compound & symmetry & system & functional & result & observed \\
\hline
Cu$_2$O$_5$Sc$_2$ & Pna2$_1$, #33 & - & r²SCAN+U & shear modulus G 69 GPa; Young's modulus 182 GPa & - \\
CaPd4Te2 & P42/mnm & compare: mixture & PBEsol & PBEsol equilibrium volume 19.20 A^3/atom; PBEsol formation energy -0.651 eV/atom & - \\
CeHf$_3$O$_8$ & P$\bar{1}$, #2 & - & HSE06 & theoretical direct gap E$_g$^dir 3.98 eV; theoretical band gap including spin-orbit coupling 3.85 eV & - \\
Li5PdZn & R3m & - & r2SCAN & total magnetic moment per atom 0.00 μB per atom & - \\
Ca$_2$FeLiN$_2$ & P4$_2$/mnm, #136 & - & a symmetry test for piezoelectricity & maximum electromechanical coupling coefficient k_t² 0.0 %; maximum longitudinal piezoelectric strain coefficient 0.0 pC/N; magnitude of d$_{33}$ along [001] 0.0 pC/N; maximum longitudinal piezoelectric constant e$_{33}$ 0.00 C/m2; highest e$_{31}$,f of a substrate-clamped film 0.00 C/m2; highest longitudinal piezoelectric g constant 0.0 mV m/N & - \\
tetragonal PTO & - & - & r²SCAN with the gap of HSE06, with independent particles & largest principal static electronic refractive index n(0) 2.38; effective single-oscillator energy 7.5 eV & - \\
cubic gallium nitride & - & - & r2SCAN & largest eigenvalue of κ$_{lat}$ (r2SCAN, phonon BTE, T = 300 K) 224.11 W/(m·K) & - \\
lithium cuprate & Immm, #71 & (011) surface & r2SCAN & E$_{vac}$ − E$_{VBM}$ 3.28 eV & - \\
B$_6$Fe$_5$ & Cmmm, #65 & - & r²SCAN+DMFT at 600 K with a fixed double counting, paramagnetic, with an assumed rate for phonons & DMFT resistivity at 600 K 98 μΩ cm; DMFT Seebeck coefficient at 600 K 0.6 μV K⁻¹ & - \\
BaO$_{10}$Si$_3$Y$_2$ & P2$_1$/m, #11 & - & AMSET (on r²SCAN's bands) & μ$_e$ in the photodiode 26.3 cm² V⁻¹ s⁻¹; photodiode hole mobility μ$_h$ 0.8 cm² V⁻¹ s⁻¹ & - \\
Sc3Sb2Se & P-3m1 & - & r²SCAN+rVV10 & total magnetic moment per atom 0.00 μB per atom & - \\
NiPdSi$_2$ & Pmc2$_1$, #26 & - & r²SCAN+rVV10 & E$_f$ -0.49 eV/atom & - \\
A15 SiW$_3$ & - & - & r2SCAN & crystal density 16.22 g/cm3; energy relative to competing phases 64 meV atom⁻¹; E$_{coh}$ 7.20 eV/atom; density of states at the Fermi level 0.38 per eV per atom & density 16.2 g/cm³ (X-ray) \\
Ni2Si(P2O7)2 & C2/c & - & r²SCAN+U & average volume per atom 11.8 A^3/atom & volume 11.64 Å³/atom (295 K, diffraction) \\
AgNY$_3$ & Imma, #74 & - & r2SCAN & crystal density 5.96 g/cm3; energy relative to competing phases -5 meV atom⁻¹; E$_{coh}$ 4.92 eV/atom; density of states at the Fermi level 0.76 per eV per atom & - \\
monoclinic silver carbonate & - & - & HSE06 & theoretical direct gap E$_g$^dir 2.67 eV & - \\